DFT results

Calculations on Ti3Mo3Au2 (R32) with HSE06 yield a calculated Eg of 0.00 eV.
With r2SCAN, we obtain for hexagonal TiPtGe (P6₃mc, hexagonal) (remark: doubtful) a phonon-limited in-plane resistivity ρab at room temperature of 46.43 μΩ cm, a phonon-limited electrical resistivity ρc at room temperature of 121.5 μΩ cm, an electron-phonon coupling constant λ of 0.260 and an average distance an electron travels between collisions at room temperature of 28.67 nm. When TiPtGe (Pnma) is measured, the resistivity is 1085 μΩ cm (polycrystal, 300 K, four-probe).
Calculations on cubic Sr₃GeO₅ (P4̄3m, cubic) with r2SCAN+D3(BJ) yield a calculated smallest valence-to-conduction band gap at the same k-point of 2.858 eV.
With OFR2, we obtain for cubic CaMgZnAl (F4̄3m, cubic) (at 3 GPa) a density of electronic states g(E) within roughly 0.2 eV on either side of the Fermi level of 0.282 states/eV per atom and an average electron speed at the Fermi level of 9.569 10⁵ m/s.
With LDA, we obtain for SrHg3F8 (Pm-3m) an electron effective mass m* of 0.39 m₀.
Calculations on orthorhombic VC (vanadium(IV) carbide) (Cmcm, orthorhombic) with HSE06 (remark: doubtful: it relaxed to a cell whose proportions differ from the given one's by over 8%) yield a lowest optical phonon frequency at Γ (imaginary shown as negative) of -318.9 cm^-1.
Calculations on tetragonal AgAl (P4mm, tetragonal) with EAM (force field) yield a V/N of 16.7 Å³/atom. Experimentally, AgAl (R-3m) has a volume of 17.18 Å³/atom (diffraction).
With PBEsol, we obtain for rock-salt hafnium(III) nitride (+1% biaxial strain in the (111) plane) a V/N of 11.5 Å³/atom. In experiments on unstrained HfN (Fm-3m), the volume is 11.53 Å³/atom (diffraction).
With r2SCAN+rVV10, we obtain for orthorhombic ordered ScAgAl₀.₅Ga₀.₅ (Amm2, orthorhombic) (remark: doubtful: the cell and its end members may not have kept one structure) an E_mix (ref. ScAgGa and ScAgAl, both P6̄m2) of -1.051 meV atom⁻¹.
Calculations on Ag2SnS2Te (Cmc21) with PBEsol yield an incompressibility of 53 GPa.
With SG4, we obtain for tetragonal ZrVAg (P4/nmm, tetragonal) a V/N of 17.3 Å³/atom.
With vdW-DF3-opt1, we obtain for trigonal LiHgBiF₆ (P3, trigonal) a formation energy from the elements of -2.31 eV per atom.
Calculations on monoclinic PbHg₄Te₃Se₂ (C2/m, monoclinic) with r2SCAN yield a calculated Eg of 0.00 eV.
With HSE06, we obtain for tetragonal RaAuSeF (P4/nmm, tetragonal) a calculated Eg of 1.08 eV.
With r2SCAN+D3(BJ), we obtain for monoclinic Pd₃Pt₃Ag₂ (P2/m, monoclinic) a V/N of 15.2 Å³/atom.
With PBEsol, we obtain for WC-type molybdenum monophosphide (+4.5% shear strain between [0001] and [11-20]) (remark: without LO-TO splitting) a top zone-centre optical mode of 451 cm^-1. Measurements on unstrained MoP (P-6m2) find a highest zone-centre phonon of 409 cm⁻¹ (single crystal, Raman at room temperature).
Calculations on rhombohedral AgCuF₆ (R3̄, rhombohedral) (-1.2% biaxial strain in the (11-20) plane) with r2SCAN+D4 yield a magnetization M of 0.00 μB per atom.
With PBEsol+SOC, we obtain for tetragonal Rb₂MnCl₅Br (I4mm, tetragonal) a magnetization M of 0.33 μB per atom.
With PBEsol, we obtain for rhombohedral CdSrBiAsO₆ (R3, rhombohedral) a V/N of 13.1 Å³/atom.
Calculations on CdSe (R3m) (on the lattice of CdS) with HSE06 yield a calculated Eg of 1.87 eV. In experiments on unstrained CdSe (hexagonal, P63mc), the band gap is 1.75 eV (293 K).
With PBEsol, we obtain for CuSn (P21/m) a lowest optical phonon frequency at Γ (imaginary shown as negative) of 85.27 cm^-1.
With r2SCAN, we obtain for tetragonal AuBiOTe (P4/nmm, tetragonal) (remark: without LO-TO splitting) a top zone-centre optical mode of 361 cm^-1.
Calculations on cubic ordered Mg₀.₅Zn₀.₅Sc (Fm3̄m, cubic) with BLYP yield a density of electronic states g(E) within roughly 0.2 eV on either side of the Fermi level of 1.143 states/eV per atom, an average electron speed at the Fermi level of 2.354 10⁵ m/s, a Voigt–Reuss–Hill shear modulus of 28.63 GPa, an E_VRH of 73.28 GPa, a C11 of 72.37 GPa and a C12 of 46.94 GPa.
Calculations on trigonal ordered Sn₀.₅Si₀.₅S₀.₅Se₁.₅ (P3m1, trigonal) with rVV10 (remark: without LO-TO splitting) yield a top zone-centre optical mode of 409 cm^-1.
With HSE06+D3, we obtain for hexagonal ordered In₀.₅Ga₀.₅S₀.₅Se₀.₅ (P6₃mc, hexagonal) (+1.5% shear strain between [1-100] and [0001]) a calculated Eg of 1.66 eV.
With PBEsol, we obtain for ZnSnO3 (Pnma) a V/N of 11.0 Å³/atom.
Calculations on hexagonal BaY (P6₃/mmc, hexagonal) with PET-MAD-S 1.6 (machine-learned potential) yield a V/N of 41.2 Å³/atom.
With SCAN, we obtain for Na2HOCl (P4mm) a calculated Eg of 4.60 eV.
With PBEsol, we obtain for monoclinic InSbO₄ (indium antimonate) (C2/m, monoclinic) (remark: doubtful) an average ε∞ of 4.331 and a zero-frequency electronic refractive index (directional average) of 2.081.
With PBEsol, we obtain for hexagonal Cd₂MnS₃ (P6₃mc, hexagonal) (+1% biaxial strain in the (11-20) plane) (remark: not the ground state; without LO-TO splitting) a top zone-centre optical mode of 319 cm^-1.
With HSE06, we obtain for monoclinic ordered Cu₂Sn₀.₅Si₀.₅S₃ (Cm, monoclinic) (-1.2% biaxial strain in the (001) plane) (remark: without LO-TO splitting) a top zone-centre optical mode of 555 cm^-1.
Calculations on monoclinic GeTiO₄ (Cc, monoclinic) with HSE06 (remark: without LO-TO splitting) yield a top zone-centre optical mode of 1048 cm^-1.